Simulation summary

Ge₃Si₃N₈ (C2), +1% strain along the [100] axis, no transverse cell relaxation / GLLB-SC (remark: doubtful) / hole mass (harmonic mean over directions): 1.723 m_e
LiMnAsO₄ (I-4), uniaxial strain ∥ [001]: +0.8% / PBE / mean transverse strain: -0.351 %
YTaO₄ (P2₁), under biaxial strain of +1.6% in the (001) plane / HSE06@PBE / computed smallest direct gap: 5.106 eV [experiment: unstrained YTaO4 (C2/c): band gap = 5.0 eV (transmittance)]
CoNi₃Si₈ (Cmmm), uniaxial strain ∥ [010]: +0.8% / PBEsol / density of states within about 0.4 eV of the Fermi level: 0.194 states/eV per atom / energy relative to the unstrained cell: 0.388 meV/atom / uniaxial stress, positive in tension: 1.090 GPa
BaSrZrSnO₆ (F-43m), under biaxial strain of +2.4% in the (001) plane / rigid-ion Morse (force field) / energy relative to the unstrained cell: 16.57 meV/atom / mean in-plane stress, positive in tension: 7.384 GPa
Ba₂TiNbO₆ (P4/mmm) / r2SCAN / density of states at the Fermi level: 0.223 states/eV per atom
ZrS₂, 2D form, +4.8% in-plane uniaxial strain perpendicular to the shortest lattice vector, other dimensions fixed / GFN1-xTB (tight binding) (remark: without LO-TO splitting) / top optical phonon: 267 cm⁻¹
Cs₃Mg₂NiF₉ (P6₃/mmc) / PBE+U / largest spin moment on one atom: 1.850 μB
NaLiPd6 (C2/m), +1% biaxial strain in the (001) plane / r2SCAN / longest distance from Li to its first shell of neighbours: 2.828 Å / strain normal to the (001) plane: -1.290 %
Sr₂AlBiO₆ (P4/mmm) / PBEsol / volume: 12.9 Å³ per atom
Rb₂CaHfSe₄ (C2/m), uniaxial strain ∥ [100]: +3.6% / PET-MAD-S 1.6 (machine-learned potential) / energy relative to the unstrained cell: 7.233 meV/atom / uniaxial stress, positive in tension: 2.115 GPa
TiAlO3 (R3c) / MACE-MPA-0 (machine-learned potential) / elastic constant C44: 74.76 GPa
GeSiC₂ (R3m) / PBE / lattice constant a: 3.172 Å / lattice constant c: 16.26 Å / density: 4.385 g/cm³ / mean distance to the nearest neighbour: 1.777 Å
NiMn (R-3m), +3% biaxial strain in (0001), no Poisson relaxation / PBE / density of states within about 0.2 eV of the Fermi level: 1.731 states/eV per atom / mean Fermi velocity: 2.682 10⁵ m/s
wurtzite CdS (P6₃mc) / PBE / density: 4.607 g/cm³ / mean distance to the nearest neighbour: 2.565 Å / lattice constant a: 4.197 Å / lattice constant c: 6.828 Å / mean distance from the S site to its 4 nearest neighbours: 2.567 Å [experiment: density = 4.82 g/cm³ (hexagonal, 298 K), a = 4.136, c = 6.714 Å]
CoZnO₂ (P3m1), under biaxial strain of -0.75% in the (0001) plane / LDA+U (remark: not the ground state) / net moment: 0.75 μB per atom
SnHfO₄ (Cmmm) / PBE (remark: doubtful; without LO-TO splitting) / top optical phonon: 738 cm⁻¹
Na₂TaAsO₆ (R-3) / r2SCAN / computed smallest direct gap: 3.422 eV
defect chalcopyrite HgAl₂Se₄, under biaxial strain of +3% in the (110) plane / PBEsol (remark: doubtful) / static permittivity: 11.8
TaGe (P63/mmc), at 4 GPa, started as wurtzite / PBEsol / density: 10.13 g/cm³ / mean distance to the nearest neighbour: 2.506 Å / shortest distance from Ta to another atom: 2.506 Å
WPI, sheet, -1.5% biaxial strain in its plane / r2SCAN (remark: without LO-TO splitting) / top optical phonon: 307 cm⁻¹
Co₃NiGeSi₃ (Pm) / LDA / density of states within about 0.2 eV of the Fermi level: 0.441 states/eV per atom
SnWSe₄ (P2/m) / r²SCAN+rVV10 / density of states within about 0.2 eV of the Fermi level: 0.332 states/eV per atom
La₂ScAlO₆ (P4/mmm) / MACE-MPA-0 (machine-learned potential) / volume: 12.3 Å³ per atom